Calculated properties

[PET-OMat-S (machine-learned potential)] HgCd2S2Se (space group P3m1, no. 156): shear modulus (Hill average) = 16.32 GPa, Young's modulus (Hill average) = 44.04 GPa, elastic constant C11 = 75.48 GPa, elastic constant C12 = 37.35 GPa, elastic constant C13 = 32.48 GPa, elastic constant C33 = 81.75 GPa
[DFT (PBE)] ordered Pd2Ge0.5Si0.5 (space group Pmmn, no. 59): volume = 15 Å³ per atom
[SevenNet-0 (machine-learned potential)] Ni (space group Fm-3m), at 4.5 GPa: volume = 11 Å³ per atom [experimental value: Ni (Fm-3m) at ambient pressure: volume = 10.94 Å³/atom (293 K, diffraction)]
[DFT (PBE)] PtHfSi2 (space group Pmn2_1, no. 31): volume = 16 Å³ per atom
[HSE06 hybrid DFT] GeSb2Te4 (space group R-3m, no. 166): computed band gap = 0.0 eV
[PET-OMat-S (machine-learned potential)] MgZn2O3 (space group P3m1): volume = 12 Å³ per atom
[DFT (PBE)] ZrPtS4, sheet, -2% uniaxial strain in its plane, at right angles to a shortest lattice vector: energy relative to the unstrained cell = 2.455 meV/atom, uniaxial stress, positive in tension = -1.015 N/m
[PBE0@PBE] cubic perovskite AlYO3, at p = 5 GPa: computed smallest direct gap = 6.114 eV
[r2SCAN meta-GGA] HfSnSi2O8 (space group Imm2, no. 44), +1.6% (001) biaxial strain: lattice constant a = 6.446 Å, lattice constant b = 6.511 Å, lattice constant c = 5.885 Å, density = 6.472 g/cm³, mean distance to the nearest neighbour = 1.812 Å, shortest distance from Hf to its first shell of neighbours = 2.045 Å
[DFT (PBE)] Zn2Hg2S3Se (space group P3m1, no. 156), +1.2% (11-20) biaxial strain: strain normal to the (11-20) plane = -1.208 %
[PW91] ordered Ga0.5Al1.5O3 (space group Cm, no. 8), +1.6% strain along [001], no Poisson relaxation: mean electron effective mass = 0.33 electron masses
[PBE+D3] Ga3InSe3S (space group P3m1, no. 156), at p = 3 GPa: mean electron effective mass = 0.11 electron masses